Computed values

When Ga2Co2Ir2FeHf (P-4m2) is calculated with optB86b-vdW, the total magnetic moment per atom is 0.48 μB per atom. When Mg4PdPtCu6 (R-3m) (1 + 1 superlattice) is calculated with DFT-r2SCAN, the electronic density of states near the Fermi level (within about 0.4 eV) is 0.306 states/eV per atom. We ran DFT-r2SCAN on Ni2Cr2WMo (Pmma) (2/2 SL) and found that its formation energy per atom is 0.17 eV/atom. In experiments on AlRu (Pm-3m), the formation enthalpy is -120 kJ/mol, or -0.64 eV/atom. We ran DFT (LDA) on B2 AlRu (remark: doubtful: it includes the strain energy of another functional's geometry) and found that its formation energy per atom is -0.64 eV/atom. We ran DFT-HSE06 on InTlHf2Sc4 (P4/mmm) (2/2 SL) and found that its calculated Eg is 0.00 eV. When Bi2SnAl2 (I4/mmm) is calculated with DFT-PBEsol, the volume per atom is 25.7 Å3/atom. When FeCu3Se4 (P-43m) is calculated with DFT-PBEsol, the longitudinal sound velocity vl (polycrystalline) is 3.195 km s⁻¹, the transverse acoustic velocity vT in polycrystalline form is 1.742 km s⁻¹ and the Debye temperature from elastic constants is 213.0 K. When YMg2SiGe (Cmmm) (1/1 SL) is calculated with DFT-PBEsol, the electronic density of states near the Fermi level (within about 0.4 eV) is 0.415 states/eV per atom. When SrInBi2 (P4/mmm) is calculated with HISS+SOC, the calculated Eg is 0.00 eV. Experiment gives RhHf (Pm-3m) a formation enthalpy of -191.6 kJ/mol (experimental value quoted from Topor and Kleppa). When CsCl-type RhHf is calculated with PET-OMat-S (machine-learned potential), the formation energy per atom is -0.83 eV/atom. We ran PET-MAD-S 1.6 (machine-learned potential) on BaCa2Zn2Cd2 (R-3m) and found that its bulk modulus B is 29 GPa. We ran SevenNet-0 (machine-learned potential) on FePtMn2Co2Ni2 (Amm2) (1 + 1 superlattice) and found that its Debye temperature from elastic constants is 335.9 K.